Q: What does HSE06 give for the tetragonal TiBrCl (100) surface (P4/nmm) (4.6 Å slab)?
A: The calculated bandgap energy is 2.58 eV.

Q: What does HSE06@PBE give for tetragonal niobium nitride (I41md)?
A: The calculated bandgap energy is 0.91 eV.
Experiment gives NbN (δ, cubic, Fm-3m) a band gap of 0 eV (a metal, no gap).

Task: estimate the HSE06@PBE result for a two-dimensional (2D) nanosheet of trigonal GaInSSe (P3m1) (3 layers thick).
Answer: calculated bandgap energy 1.58 eV

Q: What does PBEsol give for the monoclinic Cd2Au3 (001) surface (C2/m) (14.2 Å slab)?
A: The calculated bandgap energy is 0.00 eV.

Q: What does PBE give for the tetragonal ZnRu2Si (110) surface (P4/mmm) (8.2 Å slab)?
A: The calculated bandgap energy is 0.00 eV.

Task: estimate the HSE06@PBE result for cubic potassium tantalate.
Answer: calculated bandgap energy 3.89 eV
When it is measured, the band gap is 3.5 eV (perovskite).

Q: What does LDA give for the (110) surface of zinc-blende TiC (F-43m) (6.7 Å film)?
A: The calculated bandgap energy is 0.30 eV.

Q: What does LDA give for the cubic boron arsenide (110) surface (11.8 Å slab) (remark: doubtful: the gap is so narrow that the bands may be crossed or inverted)?
A: The calculated bandgap energy is 0.11 eV.
In the lab, BAs (cubic, F-43m) shows a band gap of 2.1 eV (single crystal, (110) face, approximate, interior of cleaved surface, p-type, possible tip-induced band bending, scanning tunnelling spectroscopy).

Q: What does PBE give for 4H-BaMnO3 (P63/mmc) (remark: not the ground state)?
A: The calculated bandgap energy is 0.54 eV.

Q: What does LDA give for rock-salt CaTe (Fm-3m)?
A: The calculated bandgap energy is 1.27 eV.
As measured, it has an optical gap of 4.1 eV.

Task: estimate the r2SCAN result for Ru5Rh (C2/m).
Answer: calculated bandgap energy 0.00 eV

Task: estimate the PBEsol result for a (010)-cut slab of disilicon dinitride oxide (approx. thickness 8 Å, P instead of the outermost N).
Answer: calculated bandgap energy 1.40 eV